Experiment gives TaTe2 (C2/m) a volume of 26.32 Å³/atom (diffraction). At the r2SCAN+rVV10 level, TaTe2 [R3m] shows a volume of 27 Å³/atom.
When unstrained IrNb (P4/mmm) is measured, the volume is 15.67 Å³/atom (diffraction). According to r2SCAN, IrNb [P4/mmm] (-1.5% [100] uniaxial strain) has a volume of 16 Å³/atom.
According to HSEsol, RaLi4Sb2 [R-3m] (under biaxial strain of +1% in the (0001) plane) has a volume of 25 Å³/atom.
According to PET-OMat-S (machine-learned potential), Pd4AuSn [C2] has a volume of 17 Å³/atom.
At the PBEsol level, ordered In0.75Ga0.25P0.25Sb0.75 [R3m] shows a volume of 31 Å³/atom.
At the r2SCAN level, MgTlF3 [Pm-3m] shows a volume of 14 Å³/atom.
According to MACE-MPA-0 (machine-learned potential), ordered PbSe0.75Te0.25 [Imm2] (remark: doubtful: it relaxed to a cell whose proportions differ from the given one's by over 8%) has a volume of 38 Å³/atom.
At the PBEsol level, ZrSrAs2O8 [C2/m] (pressurized to 8 GPa) shows a volume of 13 Å³/atom.